Calculated properties

r²SCAN run on In₂GaAs₂Sb (1 0 0) surface (I-4m2), 10.7 Å thick film finished: VBM depth below vacuum = 4.76 eV
r²SCAN run on Cu₂HfSe₃ (1 1 0) surface (C2/m), 7.5 Å thick film finished: VBM depth below vacuum = 5.40 eV
r²SCAN run on zinc-blende ZnTe (1 1 0) surface, 8.6 Å thick film finished: VBM depth below vacuum = 5.45 eV; vs experimental value: ionisation energy = 5.76 eV ((110) face)
MS-PBEl run on GaAl3BAs5 (R3m), (11-20) surface, 3.9 Å film finished: VBM depth below vacuum = 5.47 eV
LDA run on ScSb₅Se₆Te₃ (Cm), 2D slab, 2-layer (remark: doubtful) finished: VBM depth below vacuum = 4.18 eV
GGA-PBEsol run on Sb₆S₄Se₂Te₃, 2D slab (remark: doubtful) finished: VBM depth below vacuum = 4.99 eV
r²SCAN run on BiF3 (Cmcm), (110) surface, 13.7 Å film finished: VBM depth below vacuum = 7.76 eV
TASK run on Ga2SeS (Cm), sheet, 1 layer (remark: doubtful) finished: VBM depth below vacuum = 6.20 eV
mBEEF run on MgHN (1 1 0) surface (Ama2), 3.5 Å thick film finished: VBM depth below vacuum = 4.89 eV
r²SCAN run on Li₅ReN₄ (0 1 0) surface (Pmmn), 10.0 Å thick film finished: VBM depth below vacuum = 4.21 eV
HSE03 run on InSbGeTe₄ (R3m), 2D slab, 2-layer (remark: doubtful) finished: VBM depth below vacuum = 4.62 eV
r²SCAN run on RbICl (P-1), (100) surface, 18.3 Å film finished: VBM depth below vacuum = 5.56 eV